Computed values

DFT (PBEsol) run on MgZnO2 (Cm), +1.6% biaxial strain in the (001) plane finished: elastic strain energy = 3.072 meV per atom, mean in-plane stress (negative in compression) = 2.741 GPa
HSE06 hybrid DFT run on Na₂BaSrB₂O₆ (Cm, No. 8), +1% (100) biaxial strain finished: maximum first-shell Ba–neighbour separation r_max = 3.449 Å, strain along the (100) plane normal = -0.655 %
HISS run on CH₃F₂NOS (P1̄, No. 2), -1% (100) biaxial strain finished: theoretical direct gap Eg,dir = 8.000 eV
r2SCAN meta-GGA run on LaCoAlGa (Cmc21) finished: formation enthalpy = -0.47 eV per atom
DFT (PBEsol) run on Co₂PtAl₄ (Imm2, No. 44) finished: formation enthalpy = -0.41 eV per atom
r2SCAN meta-GGA run on CsPuCO₅ (P6₃/mmc, No. 194) (remark: doubtful; without LO-TO splitting) finished: maximum zone-center phonon frequency (no LO-TO splitting) = 1478 cm^-1
PET-OMAD-S (machine-learned potential) run on NbCu3 (Fm-3m) (remark: without LO-TO splitting) finished: maximum zone-center phonon frequency (no LO-TO splitting) = 235 cm^-1
r2SCAN meta-GGA run on Co₂Pt₄AuCu (P4mm, No. 99) finished: magnetic moment per atom = 0.66 μB/atom
rev-vdW-DF2 run on PtS₂ (platinum disulphide) (P6₃mc, No. 186) finished: me* = 0.29 m₀
MS2 run on auricupride (AuCu₃) finished: electronic density of states near the Fermi level (within about 0.2 eV) = 0.282 states/eV per atom, average vF = 8.510 10⁵ m/s
PET-OMAD-S (machine-learned potential) run on ordered In₀.₇₅Ga₀.₂₅N (Pm3̄m, No. 221) finished: average volume per atom = 11.9 Å3/atom
DFT (PBEsol) run on MoAs₂ (molybdenum diarsenide) (C2/m, No. 12), +2% (010) biaxial strain finished: average volume per atom = 17.0 Å3/atom; vs measured: unstrained MoAs2 (C2): volume = 16.77 Å³/atom (diffraction)
DFT-LDA run on Hf₄AlC₃ (P6₃/mmc, No. 194) finished: electronic density of states near the Fermi level (within about 0.4 eV) = 0.232 states/eV per atom
DD-r2SCANH run on C₄H₃N₃ (Pc, No. 7), +4.5% [001] uniaxial strain finished: theoretical Eg = 7.31 eV
DFT-LDA run on Sc5SeTe4 (R-3m) finished: formation enthalpy = -1.35 eV per atom
r2SCAN meta-GGA run on IrRh₆In (P4/mmm, No. 123), -1.5% [001] uniaxial strain finished: theoretical Eg = 0.00 eV